[DFT-r2SCAN] potassium niobium oxide K₃NbO₄ (I4/mmm, No. 139) (remark: doubtful): hole mass (harmonic mean over directions) = 0.722 m_e
[PET-OMat-S (machine-learned potential)] GePb2C2Sn (P3m1): formation energy = 0.9 eV per atom
[rVV10] titanium zirconium tantalum selenide TiZrTaSe₆ (P3m1, No. 156), +1.5% (0001) biaxial strain, out-of-plane dimension fixed (remark: without LO-TO splitting): highest zone-center phonon = 266 cm⁻¹
[DFT-HSE06] Cs2PtI6 (Fm-3m): calculated smallest direct gap = 1.543 eV; vs lab value: band gap = 1.3 eV (powder, experimental gap)
[BLYP] Cu₂CdSiSeTe₃ (Cm, No. 8): electron effective mass = 0.06 electron masses
[MS2] W3Te4 (P63/m), +3% uniaxial strain along [1-100]: calculated band gap = 0.0 eV
[PBEsol+DMFT] lithium hafnium rhodium silicide LiHfRhSi (F-43m, No. 216): largest lasting moment of a d shell in the paramagnet = 0.000 μB, largest instantaneous moment of a d shell = 1.204 μB
[PET-OMat-S (machine-learned potential)] intermetallic TaAgPtZn (I-4m2, No. 119): formation energy = -0.2 eV per atom